Task: estimate the r²SCAN result for neutral v(C) (site 1 of 3) in Hf4VC5 (space group R-3m, no. 166) (supercell size: 30 atoms).
Answer: N(E) within ~0.4 eV of EF 0.218 states/eV per atom

Task: estimate the r²SCAN result for Al(Ti) in TiSnS4 (space group I-4, no. 82) (1 out of 5).
Answer: total spin magnetic moment of the cell 0.999 μ_B and maximum local spin moment 0.106 μ_B

Task: estimate the r²SCAN result for ordered Cs2Te1.5Se1.5 (space group P1, no. 1).
Answer: average volume per atom 42.2 Å³/atom

Task: estimate the r²SCAN result for Si(Al) (site 1 of 2) in ordered Ga0.5Al0.5P (space group Pmm2, no. 25) (with 16.7% silicon).
Answer: lattice parameter along the a axis 3.857 Å, b-axis length 11.62 Å, unit-cell parameter c 5.402 Å, average distance from the dopant site to its 4 nearest neighbors 2.291 Å and relative change in mean atomic volume -1.129 %

Task: estimate the r2SCAN+D3(BJ) result for Ca(Sn) in α-Sn (space group Fd-3m, no. 227) (1 out of 32).
Answer: N(E) within ~0.4 eV of EF 0.234 states/eV per atom

Q: What does optPBE-vdW give for TiBr2Cl (space group Ama2, no. 40) (remark: doubtful)?
A: The electron spin polarization in an energy window around EF is 21.43 %.

Task: estimate the HSE06 result for Sr2LuWO6 (space group C2/m, no. 12).
Answer: N(E) within ~0.4 eV of EF 0.321 states/eV per atom

Task: estimate the r²SCAN result for La2ZnGa3Al4 (space group P-4m2, no. 115).
Answer: N(E) within ~0.4 eV of EF 0.371 states/eV per atom

Task: estimate the PBEsol result for a (100) film of Ca2Au2Al (about 15 Å thick (on the ordered crystal's own axes), with Hg for the outermost Au).
Answer: vacuum work function 2.85 eV

Task: estimate the HSE06 result for neutral v(Pd) (12-fold site) in VPd5As (space group P4/mmm, no. 123) (supercell size: 28 atoms).
Answer: N(E) within ~0.4 eV of EF 0.273 states/eV per atom, electron spin polarization in an energy window around EF 26.37 % and maximum local spin moment 2.048 μ_B

Task: estimate the OFR2 result for neutral V(Rh) (site 3 of 3) in Sr2Rh4CuSb3 (space group P-4m2, no. 115) (30-atom cell, μi = μi(pure element)) (remark: doubtful: it includes the strain energy of another functional's geometry).
Answer: defect formation enthalpy ΔHf 0.59 eV

Q: What does PBEsol give for a neutral Yb vacancy in YbHg (space group Pm-3m) (32-atom cell, Yb-rich)?
A: The defect formation enthalpy ΔHf is 2.15 eV.

Q: What does MS1 give for neutral V(Ba) in BaPtAl6 (space group P4/mmm, no. 123) (32-atom cell, μi = μi(pure element)) (remark: doubtful: it includes the strain energy of another functional's geometry)?
A: The defect formation enthalpy ΔHf is 3.01 eV.

Task: estimate the r2SCAN+D4 result for neutral In(Sb) (next to 3 Ga and 1 In) in ordered In0.25Ga0.75As0.25Sb0.75 (space group R3m, no. 160) (supercell size: 32 atoms).
Answer: N(E) within ~0.4 eV of EF 0.165 states/eV per atom

Task: estimate the rMS-RPBEl result for the (100) surface plane of Ge (space group P43212, no. 96) (8.9 Å thick hydrogen-passivated film).
Answer: CBM depth below vacuum 3.67 eV

Task: estimate the HSE06 result for the (100) surface plane of SnSe3 (space group P21/m, no. 11) (t_film = 11.1 Å).
Answer: calculated energy gap 0.49 eV

Q: What does BEEF-vdW give for neutral Hf(Zr) (site 1 of 4) in ordered Hf0.375Zr0.5Ti0.125N (space group Cm, no. 8) (supercell size: 48 atoms)?
A: The N(E) within ~0.4 eV of EF is 0.346 states/eV per atom.

Task: estimate the r²SCAN result for Hf3RhCoCuAl3 (space group P-6, no. 174).
Answer: N(E) within ~0.4 eV of EF 0.376 states/eV per atom

Task: estimate the r²SCAN result for ordered Sn1.5Si2.5GeC3 (space group P1, no. 1).
Answer: N(E) within ~0.4 eV of EF 0.123 states/eV per atom

Q: What does LDA give for Cd(Nb) (4-fold site) in Nb3Si2 (space group P4/mbm, no. 127) (1 out of 18)?
A: The substitutional energy is 1.26 eV.

Q: What does PBEsol+D3 give for the (010) surface plane of ordered AgTe0.5S1.5 (space group Cc, no. 9) (t_film = 11.4 Å)?
A: The calculated lowest direct bandgap is 1.627 eV.

Q: What does r²SCAN give for a (110) film of Ca2PdAu (about 10 Å thick, with Ba for the outermost Ca)?
A: The vacuum work function is 1.99 eV.

Task: estimate the LDA result for neutral Al(i) in In3Al4P4Sb3 (space group R3m, no. 160) (supercell size: 42 atoms).
Answer: N(E) within ~0.4 eV of EF 0.191 states/eV per atom

Task: estimate the CHGNet 0.3.0 (machine-learned potential) result for the (001) surface plane of tetragonal CsO2 (t_film = 17.9 Å).
Answer: surface energy 0.10 J/m²

Task: estimate the HSE06 result for InGaAl4P6 (space group P1).
Answer: average volume per atom 21.2 Å³/atom

Q: What does MS-PBEl give for Se substituting for Si in stishovite (SiO2) (space group P42/mnm) (1 in 8)?
A: The calculated largest eigenvalue gap in the neighborhood of the Fermi level is 3.270 eV and the calculated energy of the lowest unoccupied state relative to the highest occupied state is 3.270 eV.
When undoped SiO2 (P42/mnm) is measured, the optical gap is 8.75 eV (single crystal, 290 K, optical absorption threshold).

Q: What does PBEsol give for the (11-20) surface of Hf6InN (space group R-3) (4.2 Å film)?
A: The N(E) within ~0.2 eV of EF is 1.110 states/eV per atom.

Task: estimate the BLYP result for CuCdBi (space group F-43m).
Answer: N(E) within ~0.4 eV of EF 0.380 states/eV per atom

Task: estimate the TPSS result for BaMo3Se3 (space group P63/m, no. 176) (remark: doubtful: it includes the strain energy of another functional's geometry).
Answer: formation energy per atom -0.87 eV per atom

Task: estimate the rev-vdW-DF2 result for a sheet of LaHBr2 (space group P63/mmc, no. 194) (2 ML).
Answer: CBM depth below vacuum 3.50 eV

Task: estimate the r²SCAN result for ordered Ba0.25Sr0.5Ca0.25S (space group Cmmm, no. 65).
Answer: compression modulus 52 GPa

Task: estimate the PBEsol result for MnAlSi (space group I4mm) (remark: doubtful).
Answer: ε∞ (isotropic average) 21.64 and orientationally averaged refractive index in the long-wavelength limit 4.652